DFT results

* AuNa2RbO2 [Pnnm]: DFT (PBEsol) lowest Γ-point phonon frequency excluding acoustic modes (imaginary reported as negative) 39.65 cm-1
* CaC2-type strontium dicarbide, ε_biax = -1.5% in the (001) plane: SCAN0 calculated smallest direct gap 4.654 eV
* Bi2AlGa [I-42d]: DFT (PBEsol) (remark: doubtful; metallic, and in good metals electrons carry most of the heat; the lattice part leaves out scattering by electrons, so may be too high) lattice thermal conductivity κ_L along c at room temperature 13.32 W/m·K
* Al7Co [P2/m]: optB88-vdW mean atomic volume 15.2 Å³/atom
* TlYSe2 [R-3m]: DFT (PBEsol) lowest Γ-point phonon frequency excluding acoustic modes (imaginary reported as negative) 47.21 cm-1, orientationally averaged electronic relative permittivity ε_r,∞ 8.646, long-wavelength refractive index n_∞ averaged over polarisation directions 2.941, optical anisotropy Δn (n_e − n_o) 0.145
* NaF3 [R-3m]: PET-MAD-S 1.6 (machine-learned potential) enthalpy of formation -1.42 eV/atom
* Zr2S [P-3m1]: r2SCAN-L average DOS within approximately ±0.2 eV of the Fermi level 0.368 states/eV per atom, average electron speed at the Fermi level 3.725 10⁵ m/s
* lutetium orthoniobate (LuNbO4) [C2/m]: DFT (r2SCAN) frequency of the highest optical mode at Γ in the computed cell 859.4 cm-1
* PdPt5Si3 [Amm2]: DFT (r2SCAN) unit cell dimension a 3.588 Å, b lattice parameter 11.34 Å, lattice parameter c 6.398 Å, ρ 14.88 g/cm³, mean nearest-neighbor separation 2.418 Å
* SnIn [P4/mmm]: PBEsol+D3(BJ)-ATM lowest Γ-point phonon frequency excluding acoustic modes (imaginary reported as negative) 30.00 cm-1
* cadmium(II) sulfide (CdS) [P42/mnm], -2.4% [110] uniaxial strain: WC calculated band gap 1.06 eV [measured: unstrained CdS (P63mc): band gap 2.58 eV (at 1.3 K)]
* ε-Cu3Sn [Pmmn], -3.6% biaxial strain in the (010) plane: hybrid DFT (HSE06) mean atomic volume 14.2 Å³/atom [measured: unstrained Cu3Sn (Pmmn): volume 14.05 Å³/atom (diffraction)]